Task: estimate the r2SCAN+rVV10 result for sodium gold telluride (NaAuTe) (space group No. 194).
Answer: atomic volume 25.7 Å³ per atom
When NaAuTe (P63/mmc) is measured, the volume is 25.54 Å³/atom (diffraction).

Q: What does r²SCAN give for BaAuBO3 (space group C2/c)?
A: The atomic volume is 16.5 Å³ per atom.

Q: What does r²SCAN give for Ba2CoReO6 (space group Fm-3m)?
A: The atomic volume is 13.1 Å³ per atom.

Task: estimate the HSE06 result for β-Mg3As2 (space group P-3m1).
Answer: atomic volume 21.2 Å³ per atom
As measured, Mg3As2 (Pn-3m) has a volume of 22.70 Å³/atom (diffraction).

Task: estimate the r²SCAN result for NaCuMnSe2 (space group P63mc).
Answer: atomic volume 21.1 Å³ per atom

Q: What does r²SCAN give for rubidium lutetium yttrium oxide (Rb2LuYO4) (space group No. 10)?
A: The atomic volume is 16.7 Å³ per atom.

Task: estimate the r²SCAN result for tantalum nickel silicide (Ta3Ni6Si2) (space group No. 229).
Answer: atomic volume 12.4 Å³ per atom

Q: What does r²SCAN give for radium actinium silver oxide (RaAc2AgO5) (space group No. 127)?
A: The atomic volume is 17.7 Å³ per atom.

Task: estimate the r2SCAN+rVV10 result for Al2O2ClF (space group P21/m).
Answer: atomic volume 13.1 Å³ per atom

Task: estimate the r2SCAN+rVV10 result for C1 I1 Pa1 (space group No. 12).
Answer: atomic volume 24.2 Å³ per atom

Q: What does PBE give for cesium barium chloride (CsBaCl3) (space group No. 62)?
A: The atomic volume is 37.8 Å³ per atom.

Q: What does PBE give for I2 Te1 Th2 (space group No. 166)?
A: The atomic volume is 36.9 Å³ per atom.

Task: estimate the r²SCAN result for Li5BiO4 (space group P-1).
Answer: atomic volume 10.9 Å³ per atom

Task: estimate the r2SCAN+U result for Fe3 Li3 O12 Te2 (space group No. 1).
Answer: atomic volume 10.6 Å³ per atom

Task: estimate the r2SCAN+U result for Ca2Mo3O8 (space group P63mc).
Answer: atomic volume 12.6 Å³ per atom

Task: estimate the r2SCAN+rVV10 result for copper iron chloride (CuFeCl6) (space group No. 13).
Answer: atomic volume 22.4 Å³ per atom

Task: estimate the r²SCAN result for magnesium beryllium hydride (MgBe2H6) (space group No. 122).
Answer: atomic volume 10.3 Å³ per atom

Q: What does r2SCAN+U give for F6 Si1 V1 (space group No. 149)?
A: The atomic volume is 10.9 Å³ per atom.

Q: What does r²SCAN give for the W-Re-Os-Al compound WRe3OsAl5 (space group No. 99)?
A: The atomic volume is 14.2 Å³ per atom.

Task: estimate the PBE result for BaCu2P4 (space group I4/mmm).
Answer: atomic volume 19.3 Å³ per atom

Q: What does r2SCAN+rVV10 give for CuCl2 (copper dichloride) (space group No. 15)?
A: The atomic volume is 20.3 Å³ per atom.
In experiments on CuCl2 (C2/m), the volume is 21.92 Å³/atom (diffraction).

Task: estimate the r2SCAN+rVV10 result for lithium copper tantalum selenide (LiCu2TaSe4) (space group No. 121).
Answer: atomic volume 22.2 Å³ per atom

Task: estimate the r²SCAN result for manganese carbide (Mn2C) (space group No. 162).
Answer: atomic volume 10.4 Å³ per atom

Task: estimate the rev-vdW-DF2 result for GeH2Br2 (dibromogermane) (space group No. 15).
Answer: atomic volume 23.5 Å³ per atom